As measured, Al4CO4 (Cmc21) has a formation enthalpy of -2303 kJ/mol, or -2.652 eV/atom (powder, 298.15 K, vapour pressure measurements). Al4CO4 (I-4) was studied in SevenNet-l3i5+D3(BJ) (machine-learned potential), where its ΔE$_f$ equals -2.27 eV atom⁻¹.
Within r2SCAN+rVV10, tetragonal Ge$_2$NiZr (No. 129) is found to have a ΔE$_f$ of -0.62 eV atom⁻¹.
Within HSE06 hybrid DFT, tetragonal Co$_2$Sb$_2$Zr (No. 139) is found to have a ΔE$_f$ of -0.05 eV atom⁻¹.
tetragonal AcKPb$_2$Se$_4$ (No. 139) was studied in SevenNet-l3i5 (machine-learned potential), where its ΔE$_f$ equals -1.16 eV atom⁻¹.
LaRuNi (Imma) was studied in DFT (PBEsol), where its ΔE$_f$ equals -0.25 eV atom⁻¹.
monoclinic FeO$_2$Se$_4$VY$_2$ (No. 12) was studied in r2SCAN meta-GGA (remark: doubtful: the cell isn't fully relaxed), where its ΔE$_f$ equals -1.97 eV atom⁻¹.
rhombohedral GaLaNiPt (No. 160) was studied in r2SCAN meta-GGA, where its ΔE$_f$ equals -0.80 eV atom⁻¹.
monoclinic Ag$_3$Al$_2$GaO$_6$ (No. 12) was studied in r2SCAN+D3(BJ), where its ΔE$_f$ equals -1.95 eV atom⁻¹.
orthorhombic In$_3$Ta$_5$ (No. 65) was studied in HSE06 hybrid DFT, where its ΔE$_f$ equals 0.05 eV atom⁻¹.
B5N2P2As (Cm) was studied in BEEF-vdW, where its ΔE$_f$ equals -0.19 eV atom⁻¹.
Within r2SCAN+D3(BJ), orthorhombic AgCl$_3$Zn (No. 36) is found to have a ΔE$_f$ of -1.09 eV atom⁻¹.
rhombohedral BeHg$_2$Te$_5$Zn$_2$ (No. 160) was studied in PET-OMat-S (machine-learned potential), where its ΔE$_f$ equals -0.27 eV atom⁻¹.
Within BEEF-vdW, trigonal ReSSe$_3$Ti (No. 156) is found to have a ΔE$_f$ of -0.61 eV atom⁻¹.
Cd4PbS3Se2 (Imm2) was studied in r2SCAN meta-GGA, where its ΔE$_f$ equals -0.71 eV atom⁻¹.
Within DFT-LDA, cubic C$_4$TaTi$_3$ (No. 221) (remark: doubtful: it includes the strain energy of another functional's geometry) is found to have a ΔE$_f$ of -0.96 eV atom⁻¹.
tetragonal AgCuZr$_2$ (No. 99) was studied in r2SCAN meta-GGA, where its ΔE$_f$ equals -0.11 eV atom⁻¹.
Within r2SCAN+rVV10, rhombohedral AsBi$_3$Se$_3$Te$_3$ (No. 160) is found to have a ΔE$_f$ of -0.27 eV atom⁻¹.
Within r2SCAN+rVV10, tetragonal AlInSe$_4$Zn (No. 82) is found to have a ΔE$_f$ of -0.86 eV atom⁻¹.
Within r2SCAN meta-GGA, rhombohedral Mo$_3$N$_2$ (No. 167) is found to have a ΔE$_f$ of -0.35 eV atom⁻¹.
Within DFT-LDA, orthorhombic AsGa$_3$P$_2$ (No. 25) (remark: doubtful: it includes the strain energy of another functional's geometry) is found to have a ΔE$_f$ of -0.37 eV atom⁻¹.
rhombohedral Ba$_2$Zn$_3$ (No. 166) was studied in HSE06 hybrid DFT, where its ΔE$_f$ equals -0.09 eV atom⁻¹.
Within DFT (PBEsol), tetragonal AuCu$_5$Sn$_2$ (No. 139) is found to have a ΔE$_f$ of 0.02 eV atom⁻¹.
Within PET-OMat-S (machine-learned potential), orthorhombic Nb$_2$SbTi (No. 40) is found to have a ΔE$_f$ of -0.32 eV atom⁻¹.
Within MACE-MPA-0+D3(BJ) (machine-learned potential), MgHg2Zn3O6 (P3m1) is found to have a ΔE$_f$ of -1.33 eV atom⁻¹.
cubic AuSbSr$_2$ (No. 225) was studied in DFT-LDA (remark: doubtful: it includes the strain energy of another functional's geometry), where its ΔE$_f$ equals -0.93 eV atom⁻¹.
monoclinic Hf$_2$S$_2$Se$_4$Te (No. 5) was studied in DFT-LDA (remark: doubtful: it includes the strain energy of another functional's geometry), where its ΔE$_f$ equals -0.95 eV atom⁻¹.
rhombohedral LaNi$_2$Sn (No. 166) was studied in SevenNet-l3i5 (machine-learned potential), where its ΔE$_f$ equals -0.51 eV atom⁻¹.
trigonal BaCu$_2$P$_2$Zn (No. 164) was studied in DFT (PBEsol), where its ΔE$_f$ equals -0.46 eV atom⁻¹.
trigonal C$_3$HfSi$_2$ (No. 156) was studied in DFT (PBEsol), where its ΔE$_f$ equals -0.11 eV atom⁻¹.
Within r2SCAN meta-GGA, InGa5P5Sb (P3m1) is found to have a ΔE$_f$ of -0.38 eV atom⁻¹.
Ga2AlInN2As2 (Pm) was studied in vdW-DF-cx, where its ΔE$_f$ equals -0.43 eV atom⁻¹.
tetragonal As$_4$BeGe$_2$Mg (No. 82) was studied in BEEF-vdW, where its ΔE$_f$ equals -0.18 eV atom⁻¹.